| Crystal | Space group | Theory | Remark | Result | lab value |
|---|---|---|---|---|---|
| Ti<sub>4</sub>NbS<sub>8</sub> | R-3m | r²SCAN | - | shear modulus G 56.8 GPa; tensile modulus 139 GPa; transverse contraction ratio 0.23; ρ 3.82 g/cm^3; inverse volume compressibility 85.1 GPa; universal anisotropic index 0.30 | - |
| BaMnS2 | P4/nmm | r²SCAN+rVV10 | - | computed band-gap energy 1.3 eV | - |
| AsSe | Pmma | r²SCAN+rVV10 | - | As 4s PDOS at E<sub>F</sub> (states/eV/As atom) 0.016; As 4p PDOS at E<sub>F</sub> (states/eV/As atom) 0.15; Se 4p PDOS at E<sub>F</sub> (states/eV/Se atom) 0.029 | - |
| SrLa<sub>3</sub>Al<sub>8</sub> | R3m | r²SCAN | - | ε<sub>1</sub> at 633 nm -4.1; imaginary part of the dielectric function at 633 nm 24 | - |
| AuGeP | R3m | r²SCAN | - | elastic stiffness constant C<sub>11</sub> 116 GPa; elastic stiffness constant C<sub>12</sub> 26.1 GPa; elastic stiffness constant C<sub>13</sub> 38.2 GPa; elastic stiffness constant C<sub>33</sub> 339 GPa; elastic stiffness constant C<sub>44</sub> 16.3 GPa; elastic stiffness constant C<sub>14</sub> 2.4 GPa | - |
| CsK<sub>3</sub>Cu<sub>2</sub>P<sub>2</sub> | Pm | r²SCAN+rVV10 shifted to the HSE06 gap | - | refractive index in the long-wavelength limit 2.46; ε<sub>∞</sub> 6.05; refractive index at 589 nm 2.99; optical birefringence (λ → ∞) 0.370; 589 nm birefringence 1.072; absorption threshold for vertical transitions at α = 1 μm⁻¹ 1.98 eV | - |
| Ba<sub>2</sub>(Se<sub>2</sub>O<sub>5</sub>)(SeO<sub>3</sub>) | P-1 | r²SCAN | - | electron effective mass m* 3.70 mₑ | - |
| La<sub>2</sub>Fe<sub>2</sub>Al | P4/mbm | r²SCAN | - | imaginary part of the interband dielectric function at 3 eV 14; imaginary part of the interband dielectric function at 5 eV 5.1 | - |
| BaMnSi<sub>3</sub>O<sub>9</sub> | P-6c2 | r²SCAN+U | - | electric field gradient V<sub>zz</sub> at Ba 16.6 ×10²¹ V/m²; Ba-site field-gradient asymmetry parameter 0.00; absolute value of eQV_zz/h at the barium nucleus 94.5 MHz; frequency of the uppermost Ba NQR line 47.3 MHz; electric field gradient V<sub>zz</sub> at Mn 0.23 ×10²¹ V/m²; Mn-site field-gradient asymmetry parameter 0.02 | - |
| CaV2Al4 | I4/mmm | r²SCAN with spin–orbit coupling | - | orbital moment per V atom (M ∥ c) -0.018 μB; m<sub>orb</sub>(V) for M ∥ a -0.017 μB | - |
| CaPbMo<sub>2</sub>O<sub>8</sub> | P-3m1 | r²SCAN shifted to the HSE06 gap | - | absorption threshold for vertical transitions at α = 1 μm⁻¹ 4.74 eV; computed blueshift of the absorption onset from the bandgap 0.01 eV; absorption threshold for vertical transitions at α = 10 μm⁻¹ 5.12 eV; α at 589 nm (direct transitions only) 0.00 per μm; ideal PCE at 0.5 μm absorber thickness (direct transitions only) 0.0 % | - |
| SrZr<sub>4</sub>Te<sub>8</sub> | C2/m | r²SCAN+rVV10 | - | n(Zr 4d) per atom summed over filled states 2.9; barycentre of the filled part of the Zr 4d band referenced to the Fermi energy -2.99 eV; n(Te 5s) per atom summed over filled states 1.8; barycentre of the filled part of the Te 5s band referenced to the Fermi energy -11.51 eV; n(Te 5p) per atom summed over filled states 4.5; barycentre of the filled part of the Te 5p band referenced to the Fermi energy -3.11 eV | - |
| YMgPt<sub>2</sub> | P4/mmm | r²SCAN | - | reflectance at 450 nm 55 %; reflectance at 550 nm 66 %; reflectance at 633 nm 70 %; reflectance at 650 nm 70 % | - |
| 27R-SiC | - | r²SCAN | - | electron effective mass for density of states calculations 0.98 mₑ; 300 K effective density of conduction-band states N<sub>C</sub> 2.4e+19 cm⁻³; E<sub>CB2</sub> − E<sub>CB1</sub> 0.30 eV; valence-band hole effective mass 1.4 mₑ; density-of-states mass m<sub>d</sub>* for holes 2.3 mₑ; N<sub>V</sub> (300 K) 8.8e+19 cm⁻³ | SiC (6H, P63mc): hole mass = 1 m_e (single overall value) |
| HfZr2NbZn8 | R3m | r²SCAN | - | n(Zn 3d) per atom summed over filled states 9.9; barycentre of the filled part of the Zn 3d band referenced to the Fermi energy -7.40 eV | - |
| TlUF<sub>5</sub> | P2<sub>1</sub>/c | r²SCAN+U shifted to the HSE06 gap | - | absorption threshold for vertical transitions at α = 1 μm⁻¹ 3.88 eV; computed blueshift of the absorption onset from the bandgap 0.48 eV; absorption threshold for vertical transitions at α = 10 μm⁻¹ 6.91 eV; α at 589 nm (direct transitions only) 0.00 per μm; ideal PCE at 0.5 μm absorber thickness (direct transitions only) 0.6 % | - |
| ErFeC<sub>2</sub> | Amm2 | r²SCAN | 4f moments left out | fractional change in magnetic moment per fractional change in volume 1.37; inverse volume compressibility 153 GPa | - |
| Cs<sub>5</sub>Se<sub>3</sub> | I4/m | r²SCAN+rVV10 | - | computed smallest direct gap 1.00 eV | - |
| C<sub>16</sub>H<sub>10</sub> | P2<sub>1</sub>/c | r²SCAN+rVV10 shifted to the HSE06 gap | - | refractive index n for 589 nm light polarised at 13° to the c axis 1.61; refractive index for 589 nm light polarised parallel to the b-axis 2.43; refractive index n at 26° from [100] (λ = 589 nm) 2.68 | - |
| PdCr(NH3)4O4 | I41/amd | r²SCAN+rVV10 | - | mean Bader basin volume V<sub>Bader</sub> of Pd 21.2 Å3; mean Bader basin volume V<sub>Bader</sub> of Cr 7.5 Å3; mean Bader basin volume V<sub>Bader</sub> of O 18.6 Å3; mean Bader basin volume V<sub>Bader</sub> of N 14.9 Å3; mean Bader basin volume V<sub>Bader</sub> of H 2.9 Å3 | - |
| MgGa<sub>8</sub> | I4/mmm | r²SCAN | - | ε<sub>1</sub> at 633 nm -58; imaginary part of the dielectric function at 633 nm 22 | - |
| LuPaO4 | P4/mmm | r²SCAN | - | energy above the convex hull 0.0 meV per atom; cohesive energy per atom 7.66 eV atom⁻¹; ρ 10.38 g/cm^3; E<sub>form</sub> (SOC) -3.991 eV atom⁻¹ | - |
| Cu<sub>6</sub>Zn<sub>2</sub>Sn | C2/m | r²SCAN | - | electric field gradient V<sub>zz</sub> at Zn 1.59 ×10²¹ V/m²; Zn-site field-gradient asymmetry parameter 0.32; absolute value of eQV_zz/h at the zinc nucleus 4.70 MHz; frequency of the uppermost Zn NQR line 1.38 MHz; electric field gradient V<sub>zz</sub> at Sn -7.35 ×10²¹ V/m²; Sn-site field-gradient asymmetry parameter 0.29 | - |
| Ba4PuRu3O12 | R-3m | r²SCAN+U | - | n(Ru 4d) per atom summed over filled states 5.9; barycentre of the filled part of the Ru 4d band referenced to the Fermi energy -3.83 eV; n(O 2p) per atom summed over filled states 4.9; barycentre of the filled part of the O 2p band referenced to the Fermi energy -3.98 eV | - |
| YCoGe | Pnma | r²SCAN | - | computed band-gap energy 0.0 eV | band gap = 0 eV (a metal, no gap) |
| BaPt<sub>4</sub>Ga<sub>6</sub> | P-6m2 | r²SCAN | - | cell volume per atom 18 Å^3/atom | - |
| β-Al<sub>2</sub>Te<sub>3</sub> | - | r²SCAN+rVV10 | - | electron effective mass m* 0.84 mₑ | - |
| SrBiO<sub>2</sub>(NO<sub>3</sub>) | Cm | r²SCAN shifted to the HSE06 gap | - | absorption threshold for vertical transitions at α = 1 μm⁻¹ 3.51 eV; computed blueshift of the absorption onset from the bandgap 0.24 eV; absorption threshold for vertical transitions at α = 10 μm⁻¹ 5.17 eV; α at 589 nm (direct transitions only) 0.00 per μm; ideal PCE at 0.5 μm absorber thickness (direct transitions only) 1.1 % | - |
| NaPdNp<sub>2</sub>Se<sub>4</sub> | Cmcm | r²SCAN | - | mean net atomic charge of Na from Bader analysis 0.89 e; mean net atomic charge of Pd from Bader analysis -0.17 e; mean net atomic charge of Np from Bader analysis 1.78 e; mean net atomic charge of Se from Bader analysis -1.07 e | - |
| TlMnAlF<sub>6</sub> | Imma | HSE | - | largest sphere-integrated Mn moment magnitude 4.25 μB | - |
| ScPdAs | P-62m | r²SCAN | - | Drude plasma energy ħΩ_p 1.40 eV; square root of the mean-square Fermi velocity 3.25 ×10⁵ m/s; product of resistivity and mean free path 87.6 ×10⁻¹⁶ Ω m²; smallest intraband plasma frequency 1.09 eV; maximum plasma energy ħω_p 1.88 eV; ρλ product along the best axis 53.1 ×10⁻¹⁶ Ω m² | - |
| lomonosovite (Na<sub>5</sub>Ti<sub>2</sub>Si<sub>2</sub>O<sub>9</sub>(PO<sub>4</sub>)) | - | r²SCAN | - | energy above the convex hull 0.0 meV per atom; cohesive energy per atom 5.59 eV atom⁻¹; ρ 3.11 g/cm^3 | Na5Ti2Si2O9(PO4) (lomonosovite, P1): density = 3.15 g/cm³ |